NiGeC in No. 216
functional: DFT-PBEsol
volume per atom: 11.5 Å3/atom

cubic perovskite CsCdF3 in Pm-3m
functional: PET-OMAD-S+D3(BJ) (machine-learned potential)
volume per atom: 17.4 Å3/atom

SrMg2SnH8 in No. 164
functional: DFT (LDA)
volume per atom: 15.3 Å3/atom

AgInBi in No. 44, +1% uniaxial deformation along [010]
functional: PET-OMat-S (machine-learned potential)
volume per atom: 25.7 Å3/atom

wurtzite HgTe
functional: SevenNet-l3i5 (machine-learned potential)
volume per atom: 37.0 Å3/atom
measured: HgTe (F-43m): volume = 33.70 Å³/atom (diffraction)

Sn5Ge5Si6 in Cm
functional: DFT-PBEsol
volume per atom: 25.0 Å3/atom

MgCd3Zn2Te6 in No. 156
functional: DFT-PBEsol
volume per atom: 32.0 Å3/atom

wurtzite AlSb in No. 186, (10-10) biaxial strain, ε = -2.25%
functional: PET-MAD-S 1.6+D3(BJ) (machine-learned potential)
volume per atom: 28.2 Å3/atom
measured: unstrained AlSb (F-43m): volume = 28.86 Å³/atom (diffraction)

PtAuHg2Ge2 in No. 166
functional: DFT-PBE
volume per atom: 22.3 Å3/atom

W3MoSe8 in No. 44, (010) biaxial strain, ε = -0.8%
functional: PBE+D3(BJ)
volume per atom: 19.6 Å3/atom

KGdSn2O6 in No. 123
functional: DFT-PBEsol
volume per atom: 13.1 Å3/atom

IrSn2 in No. 225, at a pressure of 1 GPa
functional: PET-OMat-S (machine-learned potential)
volume per atom: 22.0 Å3/atom
measured: IrSn2 (Fm-3m) at ambient pressure: volume = 21.22 Å³/atom (diffraction)

ZrMoN2 in No. 164, P-3m1-ordered, unlike-pair fraction 8%
functional: DFT (r2SCAN)
volume per atom: 11.2 Å3/atom

tetragonal perovskite PbTiO3, (110) biaxial strain, ε = -0.8%
functional: DFT-PBEsol
volume per atom: 12.6 Å3/atom
measured: unstrained PbTiO3 (P4mm): volume = 12.63 Å³/atom (diffraction)

MoN in No. 194, (0001) biaxial strain, ε = +2%
functional: DFT-PBEsol
volume per atom: 10.1 Å3/atom
measured: unstrained MoN (P63mc): volume = 10.01 Å³/atom (diffraction)

Hf2WMo3N6 in No. 156
functional: MACE-MPA-0 (machine-learned potential)
volume per atom: 10.7 Å3/atom

K2Te3 in Pnma, +0.75% biaxial strain in the (001) plane
functional: DFT-PBEsol
volume per atom: 36.4 Å3/atom
measured: unstrained K2Te3 (Pnma): volume = 37.70 Å³/atom (diffraction)

Zn2SSe in No. 160
functional: MACE-MPA-0 (machine-learned potential)
volume per atom: 22.0 Å3/atom

YFe2B2 in No. 139, (100) biaxial strain, ε = -4.5%
functional: MACE-MPA-0 (machine-learned potential)
volume per atom: 11.6 Å3/atom

TaMo3S5Se3 in Pm
functional: GFN1-xTB (tight binding)
volume per atom: 18.1 Å3/atom

SnSi9 in No. 160
functional: WC
volume per atom: 21.6 Å3/atom

Fe2Co21B6 in No. 225
functional: DFT-PBE
volume per atom: 9.7 Å3/atom

TaCrN2 in No. 187
functional: DFT-PBE
remark: not the ground state
volume per atom: 9.7 Å3/atom

zinc-blende InAs, -1% uniaxial deformation along [111]
functional: PET-MAD-S 1.6+D3(BJ) (machine-learned potential)
volume per atom: 27.9 Å3/atom
measured: unstrained InAs (F-43m): volume = 27.79 Å³/atom (diffraction)